DFT results

Calculations on tetragonal MgTaNbO6 [P-421m, No. 113] (-2.4% (001) biaxial strain) with DFT-PBEsol yield a computed energy gap of 2.54 eV. With PBE+D3(BJ), we obtain for monoclinic ordered BaI0.25Cl1.75 [Pm, No. 6] a formation energy from the elements of -2.68 eV per atom. With DFT-r2SCAN, we obtain for InAlPAs [Pmm2] (remark: without LO-TO splitting) a highest optical phonon frequency at Γ of 399 cm^-1. With DFT-r2SCAN, we obtain for monoclinic ordered Ge2.5Sn0.5N4 [Pm, No. 6] (+0.5% (100) biaxial strain) (remark: doubtful) a hole conductivity effective mass (directional harmonic mean) of 8.345 mₑ. Calculations on tetragonal In5N2P2As [I-4m2, No. 119] (-2% (001) biaxial strain) with DFT-PBEsol yield a lattice constant a of 3.865 Å, a c-axis lattice parameter of 28.31 Å, a volumetric mass density of 5.803 g/cm3, a nearest-neighbor distance averaged over all atoms of 2.344 Å, a shortest P–neighbor distance in the first coordination shell of 2.491 Å and a maximum first-shell bond length around phosphorus of 2.495 Å. Calculations on hexagonal WC [P-6m2, No. 187] with CHGNet 0.3.0 (machine-learned potential) yield an atomic volume of 10.6 Å3/atom. In the lab, it shows a volume of 10.38 Å³/atom (diffraction). With Stillinger-Weber (force field), we obtain for rhombohedral ordered CdS0.5Te0.5 [R3m, No. 160] (uniaxial strain ε = +3% along [1-100]) an atomic volume of 29.5 Å3/atom. With DFT-PBEsol, we obtain for tetragonal InGa2N3 [I-4m2, No. 119] (uniaxial strain ε = -2% along [001]) a minimum optical phonon frequency ω_min at the Γ point (imaginary modes negative) of 124.0 cm^-1.